Simulation summary

SnGeSi [C2/m], -2.4% biaxial strain in the (100) plane
functional: PET-OMAD-S (machine-learned potential)
lowest ω_opt(Γ) (< 0 if imaginary): 48.51 cm^-1

CaMg₂AsBi [P3m1]
functional: AM05
volume per atom: 27 Å^3/atom

Sr4PbS5 [I4/m]
functional: r²SCAN
unit-cell parameter a: 9.542 Å
lattice constant c: 6.024 Å
crystal density: 4.347 g/cc
average nearest-neighbor distance ⟨dNN⟩: 3.005 Å

Re-Co-Zn compound Re₂CoZn [P4mm], at the lattice parameters of Mn₂CoZn
functional: TPSS
density of states N(E) averaged over approximately EF ± 0.2 eV: 0.877 states/eV per atom
mean Fermi speed: 2.483 10⁵ m/s

Hf-Cd-Zn compound HfCdZn₄ [P4/mmm]
functional: HSE12
density of states N(E) averaged over approximately EF ± 0.2 eV: 0.186 states/eV per atom

Pt-Cd-In compound Pt₉CdIn₂ [P3̄m1]
functional: r²SCAN
density of states N(E) averaged over approximately EF ± 0.4 eV: 0.717 states/eV per atom

β-Ga₂O₃ [C2/m]
functional: PBE0
calculated bandgap: 4.9 eV
experimental value: band gap 5.0 eV (β)

RbCN [Pmmn]
functional: HSE
volume per atom: 27 Å^3/atom

AgAuS₂ (silver gold sulfide) [C2/m]
functional: r²SCAN
formation enthalpy: -0.1 eV/atom

Ta₂O₅ (tantalum oxide) [Pmmn], [010] axis strained uniaxially by +1.5%
functional: HSE
calculated smallest direct gap: 4.419 eV
experimental value: unstrained Ta2O5 (Amm2): band gap 4.0 eV (powder, diffuse reflectance)

Cu₂SnCl₆ (copper tin chloride) [R3], biaxially strained by +3% in the (0001) plane
functional: HSE06+D3(BJ)
remark: without LO-TO splitting
highest Γ-point phonon frequency: 299 cm^-1

Ta-V-Mo compound TaV₂Mo₃ [Cmmm]
functional: PET-MAD-S 1.6 (machine-learned potential)
bulk modulus: 173 GPa

ScRuCo₂C (scandium ruthenium cobalt carbide) [P4/mmm], biaxially strained by +2% in the (001) plane
functional: PBEsol+SOC
density of states N(E) averaged over approximately EF ± 0.2 eV: 0.443 states/eV per atom
maximum local spin moment: 0.569 Bohr magnetons
largest single-atom μ_orb (magnitude): 0.007 Bohr magnetons

Ca-La-Ga compound CaLaGa₄ [Imm2]
functional: PET-OMat-S (machine-learned potential)
remark: doubtful: it relaxed to a cell whose proportions differ from the given one's by over 8%
bulk modulus: 53 GPa

Sr₂CrNbO₆ (strontium chromium niobium oxide) [C2/m]
functional: r²SCAN
remark: not the ground state
calculated bandgap: 1.6 eV
experimental value: Sr2CrNbO6 (Fm-3m): band gap 2.36 eV (diffuse reflectance)

ordered GaSe₀.₇₅S₁.₂₅ [P1], (001) biaxial strain, ε∥ = +2.4%, ε⊥ = 0
functional: HSE
calculated bandgap: 1.9 eV